According to DFT-PBEsol, the neutral hydrogen vacancy (14-fold site) in La2H5 [I4_1/amd] (28-atom cell) (remark: doubtful: the average over energy may be far from the value at the Fermi level itself, and can even change the other way) has a density of states within about 0.4 eV of the Fermi energy of 0.197 states/eV per atom.

According to DFT-r2SCAN, MgCd3O4 [Cmc21] has a volume per atom of 15.1 Å³/atom.

At the DFT-PBE level, zinc metasilicate (ZnSiO3) [C2/m] shows an isotropic shear modulus μ (Hill approximation) of 53.43 GPa, a Young's modulus (Voigt–Reuss–Hill average) of 137.8 GPa, a max. Γ phonon freq. (computed cell) of 844.9 cm^-1, a Voigt-Reuss-Hill Poisson ratio ν_VRH of 0.289, a speed of sound (longitudinal, polycrystalline) of 6.392 km s⁻¹ and a transverse elastic wave velocity in the polycrystal of 3.482 km s⁻¹.

At the DFT-PBE level, the (100) surface of Ag3PS4 [Pmn21] (15.1 Å film) shows an ionization energy of 5.60 eV.

According to DFT-PBEsol, the (001) surface of fcc elemental silver (8.1 Å film) has a work function Φ of 4.36 eV. Experimentally, it has a work function of 4.64 eV (fcc, single crystal, (001) face).

According to DFT (LDA), PdAs2 [C2/c] has a unit-cell parameter a of 6.935 Å, a lattice parameter b of 6.175 Å, a unit-cell parameter c of 6.172 Å, a crystal density of 7.500 g/cm3, an average nearest-neighbour interatomic distance of 2.413 Å and an angle β between the conventional lattice vectors a and c of 120.8 °. Experiment gives PdAs2 (pyrite, Pa-3) a density of 7.94 g/cm³ (298 K).

According to WC, the (11-20) surface of Hg5SSe4 [R3m] (6.5 Å film) has a CBM depth below vacuum of 4.62 eV.

According to MACE-MPA-0 (machine-learned potential), iron (Fe) [Fm-3m] has a volume per atom of 10.3 Å³/atom. Measurements on it find a volume of 11.58 Å³/atom (diffraction).

At the MACE-MPA-0 (machine-learned potential) level, CoIrPdNi5Si8 [Pm] shows an E_f of -0.53 eV/atom.

According to DFT-PBEsol, the (10-10) surface of CoAg [R-3m] (3.9 Å film) has an average nearest-neighbour interatomic distance of 2.451 Å, a z_max − z_min of the slab's atomic positions of 2.571 Å and a minimum atomic pair distance r_min of 2.204 Å.

At the DFT-PBE level, MnPdNiAl [P4mm] shows an E_f of -0.43 eV/atom.

According to PET-OMAD-S (machine-learned potential), the (001) surface of Mg3Ru2 [P4_132] (5.2 Å film) has a surface energy γ of 1.47 J m-2.

At the DFT-PBEsol level, the (110) surface of B2 ScCd [Pm-3m] (9.9 Å film) shows a work function Φ of 3.93 eV.

According to DFT (LDA), Hf2TaNbC4 [P4/mmm] (remark: doubtful: it includes the strain energy of another functional's geometry) has an E_f of -0.84 eV/atom.

At the DFT-PBE level, Ba2SrHf2TiO9 [Cmmm] shows a volume per atom of 14.1 Å³/atom.

According to DFT-PBE, the (11-20) surface of Ga2NP [P3m1] (3.6 Å film) has an ionization energy of 5.43 eV.